rhombohedral RbGdO2 (R-3m), (11-20) face, 5.3 Å slab by DFT (PBEsol) -> average distance from each atom to its closest neighbor 2.385 Å, geometric slab thickness excluding atomic radii 3.984 Å, minimum atomic pair distance r_min 2.168 Å
monoclinic GaTaO4 (C2/m), (1 1 0) face, 3.6 Å slab by hybrid DFT (HSE06) -> calculated bandgap 5.27 eV [measured: bulk GaTaO4 (P2/c): band gap 4.61 eV (powder, diffuse reflectance)]
tetragonal Cs2NbSeCl5 (I4mm), (1 0 0) face, 7.3 Å slab by hybrid DFT (HSE06) -> calculated bandgap 2.99 eV
rhombohedral Pb2CdSnTe4 (R3m), (11-20) face, 11.2 Å slab by DFT (r2SCAN) -> calculated smallest valence-to-conduction band gap at the same k-point 0.876 eV